Computed values

SnS₂, 2D form by CHGNet 0.3.0 (machine-learned potential) (remark: without LO-TO splitting) → highest Γ-point phonon frequency 254 cm⁻¹
4H-SiC by non-SCC DFTB (tight binding) (remark: without LO-TO splitting) → highest Γ-point phonon frequency 800 cm⁻¹ [experiment: SiC (3-layer polytype, F-43m): highest zone-centre phonon = 795 cm⁻¹ (Raman)]
litharge (PbO), under biaxial strain of +2.25% in the (001) plane, other dimensions fixed by LDA (remark: without LO-TO splitting) → highest Γ-point phonon frequency 381 cm⁻¹
RbLaIrO4 [I4mm] by MACE-MPA-0 (machine-learned potential) (remark: without LO-TO splitting) → highest Γ-point phonon frequency 529 cm⁻¹
orthorhombic ordered Na₀.₂₅Li₀.₇₅H [Pmmm, no. 47] by PBE (remark: without LO-TO splitting) → highest Γ-point phonon frequency 1129 cm⁻¹
cubic BN [F4̄3m, no. 216], under biaxial strain of +2% in the (001) plane by GFN1-xTB (tight binding) (remark: without LO-TO splitting) → highest Γ-point phonon frequency 984 cm⁻¹ [experiment: unstrained BN (F-43m): highest zone-centre phonon = 1054 cm⁻¹]
LaMn2SbBi [P3m1] by MACE-MPA-0 (machine-learned potential) (remark: without LO-TO splitting) → highest Γ-point phonon frequency 176 cm⁻¹
tetragonal K₂NiO₂ [I4/mmm, no. 139], under biaxial strain of -3% in the (001) plane, other dimensions fixed by PBEsol (remark: without LO-TO splitting) → highest Γ-point phonon frequency 836 cm⁻¹
wurtzite AlN [P6₃mc, no. 186] by rSCAN (remark: without LO-TO splitting) → highest Γ-point phonon frequency 747 cm⁻¹ [experiment: AlN (F-43m): highest zone-centre phonon = 646 cm⁻¹ (film, infrared spectroscopic ellipsometry)]
AuHO₂, 2D form by PBEsol+D4 (remark: without LO-TO splitting) → highest Γ-point phonon frequency 1434 cm⁻¹
rhombohedral ordered Ga₀.₅Al₀.₅N [R3m, no. 160], in the unit cell of InAlN₂ by PBE (remark: without LO-TO splitting) → highest Γ-point phonon frequency 551 cm⁻¹
tetragonal Sr₂ZrSnO₆ [I4/m, no. 87] by PBE (remark: without LO-TO splitting) → highest Γ-point phonon frequency 751 cm⁻¹
orthorhombic ScAlTa₂O₈ [Imm2, no. 44] by SevenNet-0 (machine-learned potential) (remark: without LO-TO splitting) → highest Γ-point phonon frequency 812 cm⁻¹
hexagonal LiCo₆B₄ [P6̄m2, no. 187] by MACE-MPA-0 (machine-learned potential) (remark: without LO-TO splitting) → highest Γ-point phonon frequency 567 cm⁻¹
tetragonal ordered Sc₀.₅In₀.₅N [P4/mmm, no. 123] by LDA (remark: without LO-TO splitting) → highest Γ-point phonon frequency 527 cm⁻¹
orthorhombic Na₃Cu₃NAs [Pmmm, no. 47] by PET-OMAD-S (machine-learned potential) (remark: without LO-TO splitting) → highest Γ-point phonon frequency 892 cm⁻¹
CuAu-ordered In₀.₅Ga₀.₅Sb, under biaxial strain of -0.5% in the (001) plane by CHGNet 0.3.0 (machine-learned potential) (remark: without LO-TO splitting) → highest Γ-point phonon frequency 135 cm⁻¹
ε-InSe, under biaxial strain of -1% in the (0001) plane by PET-OMAD-S+D3(BJ) (machine-learned potential) (remark: without LO-TO splitting) → highest Γ-point phonon frequency 234 cm⁻¹ [experiment: unstrained InSe (P-6m2): highest zone-centre phonon = 226 cm⁻¹ (Raman scattering)]
MoS₂, 2D form, in-plane εxx = εyy = +3.6% by PET-OMat-S (machine-learned potential) (remark: without LO-TO splitting) → highest Γ-point phonon frequency 442 cm⁻¹
trigonal KZnErH₆ [P3m1, no. 156] by MACE-MPA-0 (machine-learned potential) (remark: not the ground state; without LO-TO splitting) → highest Γ-point phonon frequency 1439 cm⁻¹
BaPbZr2O6 [Pmm2] by MACE-MPA-0+D3(BJ) (machine-learned potential) (remark: without LO-TO splitting) → highest Γ-point phonon frequency 712 cm⁻¹
hexagonal MoP, P = 2.5 GPa by PBE (remark: without LO-TO splitting) → highest Γ-point phonon frequency 405 cm⁻¹ [experiment: MoP (P-6m2) at ambient pressure: highest zone-centre phonon = 409 cm⁻¹ (single crystal, Raman at room temperature)]
cubic CuAlCr₄S₈ [F4̄3m, no. 216], under biaxial strain of +1.5% in the (001) plane, other dimensions fixed by CHGNet 0.3.0 (machine-learned potential) (remark: without LO-TO splitting) → highest Γ-point phonon frequency 311 cm⁻¹
PbFI, 2D form, in-plane εxx = εyy = -1.5% by PBE (remark: without LO-TO splitting) → highest Γ-point phonon frequency 324 cm⁻¹
BaCaHf2O6 [P4/mmm] by SevenNet-0 (machine-learned potential) (remark: without LO-TO splitting) → highest Γ-point phonon frequency 786 cm⁻¹
tetragonal CrMoO₆ [P4mm, no. 99] by PBEsol (remark: doubtful; without LO-TO splitting) → highest Γ-point phonon frequency 1043 cm⁻¹
rhombohedral ZnIrP₂ [R3m, no. 160] by PET-OMat-S (machine-learned potential) (remark: without LO-TO splitting) → highest Γ-point phonon frequency 370 cm⁻¹
cubic CsO4Cl [F-43m] by PBE (remark: without LO-TO splitting) → highest Γ-point phonon frequency 1013 cm⁻¹
orthorhombic TaNb₂WO₈ [Cmm2, no. 35] by PET-OMAD-S (machine-learned potential) (remark: without LO-TO splitting) → highest Γ-point phonon frequency 801 cm⁻¹
trigonal FeCo₅Pd₂ [P3m1, no. 156] by EAM (force field) (remark: without LO-TO splitting) → highest Γ-point phonon frequency 310 cm⁻¹
trigonal NiZnSn₂ [P3̄m1, no. 164] by PET-OMat-S (machine-learned potential) (remark: without LO-TO splitting) → highest Γ-point phonon frequency 222 cm⁻¹
rhombohedral La₂NiZnO₆ [R3̄, no. 148] by PBEsol (remark: without LO-TO splitting) → highest Γ-point phonon frequency 645 cm⁻¹